Simulation summary

## KI (potassium iodide) (No. 225)
r2SCAN results
calculated minimum direct energy gap: 4.576 eV
measured: band gap 6.3 eV (rocksalt, 80 K, direct, Γ15(3/2)-Γ1 interband threshold, optical absorption)

## cubic diamond (carbon)
TASK results
calculated minimum direct energy gap: 5.753 eV
measured: smallest direct gap 7.3 eV (ultraviolet reflectance with Kramers-Kronig analysis)